## Cu3Au-type VPt3
DFT (PBEsol) results
heat of formation: -0.45 eV atom⁻¹
lab value: VPt3 (I4/mmm): formation enthalpy -110 kJ/mol (direct synthesis calorimetry at 1473 K)

## LuSc5SiSe3S2 (space group Cm)
PET-OMat-S (machine-learned potential) results
heat of formation: -1.59 eV atom⁻¹

## Pb2ZnMoO6 (space group I4/m)
DFT (PBEsol) results
heat of formation: -1.58 eV atom⁻¹

## Ba2NiPdO6 (space group R3)
DFT (PBEsol) results
heat of formation: -1.38 eV atom⁻¹